Compound, Space group, Case, Method, Remark, Result, expt.
SnGeSe4, Pc, "neutral Se-on-Sn antisite, 36-atom cell, from the pure elements", MS-B86bl, doubtful: it includes the strain energy of another functional's geometry, E_f 2.4 eV, -
B1 Ir6 Ti2, P4/mmm, "iron atom occupying an iridium lattice site (FeIr) (13-fold site), 1 of 24 replaced", r2SCAN+rVV10, -, "near-Fermi-level density of states (DOS, window half-width ≈ 0.4 eV) 0.357 states/eV per atom; spin polarization P close to the Fermi level -1.43 %; total magnetic moment per cell 1.451 μB; largest on-site spin moment 2.140 μB", -
H4 Li4 O3 S1, Pm, -, r2SCAN meta-GGA, -, harmonic mean of the directional hole effective masses 1.234 m_e, -
H3 Lu1, P3̄c1, "neutral hydrogen-site vacancy (VH) (next to 6 H and 3 Lu), simulation box of 24 atoms", OFR2, doubtful, total magnetic moment per cell 0.125 μB; largest on-site spin moment 0.020 μB, -
In2 Pt1, Fm3̄m, "silicon atom occupying a platinum lattice site (SiPt), Si doping level: 12.5%", r2SCAN meta-GGA, -, cell parameter a 6.421 Å; average bond length at the dopant site (8 nearest neighbors) 2.848 Å; atomic volume change ΔΩ/Ω0 0.784 %, -
Nb3 O10 Sr4, I4/mmm, "barium atom occupying a strontium lattice site (BaSr) (9-fold site), 1 of 8 replaced", r2SCAN meta-GGA, -, ΔE_sub 0.2 eV, -
Ag1 Au3, I4/mmm, "indium atom occupying a gold lattice site (InAu) (site 1 of 2), 1 of 24 replaced", HSE06 hybrid DFT, -, "near-Fermi-level density of states (DOS, window half-width ≈ 0.4 eV) 0.238 states/eV per atom", -
Mo2 Si8 Ti1 W1, P4/mmm, "iron atom occupying a molybdenum lattice site (FeMo), 1 of 8 replaced", r2SCAN-L, -, "near-Fermi-level density of states (DOS, window half-width ≈ 0.4 eV) 0.248 states/eV per atom", -
Ba4 Cl1 Sb1 Te2, I4/mmm, "(100) facet, 3.4 Å thin film", DFT (PBEsol), -, computed energy band gap 0.9 eV, -
As1 Na1 Rb2, P6₃/mmc, -, HSE06 hybrid DFT, -, computed energy band gap 0.6 eV, -
Pd4 Si1, Fdd2, "germanium atom occupying a silicon lattice site (GeSi), Ge doping level: 25%", optB88-vdW, -, "near-Fermi-level density of states (DOS, window half-width ≈ 0.4 eV) 0.483 states/eV per atom", -
Br2 Cl4 Cs2 Te1, I4/mmm, -, WC, doubtful: it includes the strain energy of another functional's geometry, ΔHf -1.3 eV atom⁻¹, -
C3 Nb1 Ta2 W1, R3m, "titanium atom occupying a niobium lattice site (TiNb), 1 of 4 replaced", r2SCAN meta-GGA, -, cell parameter a 3.097 Å; unit cell dimension c 30.22 Å; average bond length at the dopant site (6 nearest neighbors) 2.195 Å; atomic volume change ΔΩ/Ω0 -0.665 %, -
W5Mo7, P2/m, "neutral C interstitial, 24-atom cell, W-rich", MACE-MPA-0 (machine-learned potential), -, E_f 1.8 eV, -
Ca2BN2Cl, Pnma, "(001) surface, 13.4 Å film", r2SCAN meta-GGA, -, ionization potential 2.8 eV, -
inverse Heusler Fe2CoSi, F-43m, "(110) surface, 7.8 Å film", optB88-vdW, -, largest on-site spin moment 2.634 μB, -
ordered In₀.₂₅Al₀.₇₅P₀.₂₅As₀.₇₅, P3m1, "(112̄0) facet, 10.1 Å thin film", DFT-LDA, -, E_vac − E_CBM 4.0 eV, -
K2ZnTe2, C2/c, -, HSE06 hybrid DFT, -, computed widest band gap in the vicinity of the Fermi level 2.915 eV; computed energy gap between occupied and unoccupied states 2.915 eV, "K2ZnTe2 (Ibam): band gap 3.0 eV (powder, optical)"
Sb2 Se2 Te1, R3̄m, -, N12-SX, -, computed widest band gap in the vicinity of the Fermi level 0.877 eV; computed energy gap between occupied and unoccupied states 0.877 eV, -
Ag1 Hf1 Sc1, Pnma, "(010) facet, 9.5 Å thin film", r2SCAN meta-GGA, -, computed energy band gap 0.0 eV, -
Ag7 Au2, P3̄1m, -, r2SCAN meta-GGA, -, "near-Fermi-level density of states (DOS, window half-width ≈ 0.4 eV) 0.242 states/eV per atom", -
Ga1 In1 S2 Se1, Cmc2₁, -, r2SCAN+D3(BJ), -, average electron effective mass 0.21 m_e, -
Bi1 F5 Ni1, C2/c, -, PBEsol+U, not the ground state, largest on-site spin moment 1.789 μB, -
Fe2 Ni1, Pnma, "(100) facet, 10.0 Å thin film", BEEF-vdW, -, workfunction 4.3 eV, -